Calculated properties

orthorhombic Ti5V3Si8 (space group Cmmm), v_Ti^0 (site 1 of 3), 32-atom supercell / GGA-PBEsol / mean density of states in a window of roughly ±0.4 eV centred on EF 0.698 states/eV per atom
orthorhombic Hf4CN (space group Cmmm), substitutional vanadium impurity at the Hf site (next to 1 C and 2 N), dopant: V, 6.25% / r²SCAN / mean density of states in a window of roughly ±0.4 eV centred on EF 0.437 states/eV per atom
W2MoS4Se2 (space group Cm), sheet, 2 layers / PBE+D3(BJ) / computed band gap Eg 1.12 eV
monoclinic OsFe2NiB4 (space group Pm) / PET-OMat-S (machine-learned potential) / mean atomic volume 8.6 Å³ per atom
GaAsP2Se6 (space group R3) / r2SCAN+rVV10 (remark: doubtful: it includes the strain energy of another functional's geometry) / enthalpy of formation -0.08 eV atom⁻¹
TiSe (space group Pnma) / GFN1-xTB (tight binding) / mean density of states in a window of roughly ±0.4 eV centred on EF 3.031 states/eV per atom
trigonal GaAlNAs (space group P3m1), As_Ga^0 (4-fold site), 32-atom supercell / GGA-PBEsol / mean density of states in a window of roughly ±0.4 eV centred on EF 0.070 states/eV per atom
WMo3S8 (space group Imm2), Sb substituting for Mo (site 2 of 2), 1 in 6 / PBE+D3(BJ) / cell parameter a 3.226 Å / lattice constant b 23.88 Å / lattice parameter c 5.588 Å / mean distance between the dopant and its 6 nearest neighbours 2.528 Å / relative variation of the volume per atom 3.639 %
ZrSnS2Se2 (space group Pm), sheet, 2 layers / LDA / energy of cleavage 0.21 J/m2
molybdomenite (lead selenite) / LDA / computed direct gap Eg,dir 2.587 eV; vs observed: band gap 3.17 eV
orthorhombic Ga2AlSb3 (space group Imm2), (010)-oriented surface, film thickness 19.5 Å / PBE+D3 / ionization energy 4.56 eV
cubic cesium platinum iodide (space group Fm-3m) / BLYP / computed band gap Eg 0.44 eV; vs observed: band gap 1.3 eV (powder, experimental gap)
Ru5Pt (space group P-6m2), under +1.5% of biaxial strain in the (0001) plane / rev-vdW-DF2 / mean density of states in a window of roughly ±0.4 eV centred on EF 0.987 states/eV per atom
orthorhombic In3P2As (space group Imm2), (010)-oriented surface, film thickness 6.4 Å / MS2 / ionization energy 5.18 eV
ZnGeN2 (space group R-3m), (10-10) surface, 5.1 Å film / LDA (remark: doubtful: it includes the strain energy of another functional's geometry) / specific surface energy 1.52 J/m2
Ba3PbTi4O12 (space group I4mm) / GGA-PBE / calculated density 6.088 g/cm3 / avg. NN distance rNN 2.059 Å / cell parameter a 7.921 Å / lattice parameter c 8.716 Å / average distance d_avg from Pb to the 4 nearest atoms 2.504 Å / average distance d_avg from Ba to the 4 nearest atoms 2.802 Å
PdPtBrCl3, sheet / GGA-PBEsol / avg. NN distance rNN 2.309 Å / thickness between the outermost atoms 5.127 Å / cell parameter a 6.357 Å / lattice constant b 8.325 Å / average distance d_avg from Cl to the 2 nearest atoms 2.297 Å / average distance d_avg from Br to the 2 nearest atoms 2.410 Å
monoclinic TiWAl2Sn2 (space group Cc) / PBEsol+SOC (remark: doubtful: it includes the strain energy of another functional's geometry) / ΔH_mix relative to TiWSn4 (Fdd2) and TiWAl4 (Fdd2) 22.34 meV atom⁻¹
ilmenite nickel titanate (space group R-3), V_Ni^0, 40-atom supercell / GGA-PBE / maximum spin magnetic moment on a single atom 1.396 μ_B
NbSSe (space group R3m), sheet, 3 layers / PBE+D2 (remark: doubtful) / WF 5.84 eV
CdZn4S4Te (space group R3m) / SevenNet-l3i5 (machine-learned potential) / elastic stiffness coefficient c44 7.70 GPa / Voigt-Reuss-Hill Poisson ratio ν_VRH 0.387
BiAuO3 (space group Ama2), (010) surface, 13.2 Å film / GGA-PBEsol / ionization energy 5.43 eV
InBi (space group P4/nmm), (100) surface, 7.3 Å film / WC (remark: doubtful: it includes the strain energy of another functional's geometry) / specific surface energy 0.46 J/m2
orthorhombic bismuth sulfoiodide (space group Pnma), (010)-oriented surface, film thickness 6.2 Å / r²SCAN (remark: doubtful: it includes the strain energy of another functional's geometry) / specific surface energy 0.37 J/m2
tetragonal SnSiO4 (space group I4_1md) / GGA-PBEsol / enthalpy of formation -2.13 eV atom⁻¹
trigonal zinc silicon nitride (space group P3m1), (11-20)-oriented surface, film thickness 4.6 Å / HSE06@PBE / E_vac − E_CBM 4.12 eV
rhombohedral In2Ga2P3As (space group R3m) / r²SCAN / cell parameter a 4.046 Å / lattice parameter c 39.94 Å
2H-MoTe2 (space group P63/mmc), sheet, 2 layers / HSE06@PBE / computed direct gap Eg,dir 1.575 eV; vs observed: bulk MoTe2 (P63/mmc): smallest direct gap 1.03 eV (room-temperature photoluminescence)
monoclinic Sc5AlN6 (space group C2/m) / GGA-PBE / cell parameter a 13.76 Å / lattice constant b 3.152 Å / lattice parameter c 6.295 Å / calculated density 4.196 g/cm3 / avg. NN distance rNN 2.194 Å / β angle of the conventional unit cell 103.2 deg
rhombohedral Mg2Zn3S3Se2 (space group R3m) / GGA-PBEsol (remark: without LO-TO splitting) / highest Γ-point phonon frequency 361 1/cm
hexagonal Sc2Pb (space group P6_3/mmc), (10-10)-oriented surface, film thickness 17.8 Å / LDA / mean density of states in a window of roughly ±0.2 eV centred on EF 1.601 states/eV per atom
trigonal Ga2TeSe (space group P3m1), sheet, thickness 1 layer / LDA (remark: doubtful) / E_vac − E_CBM 4.41 eV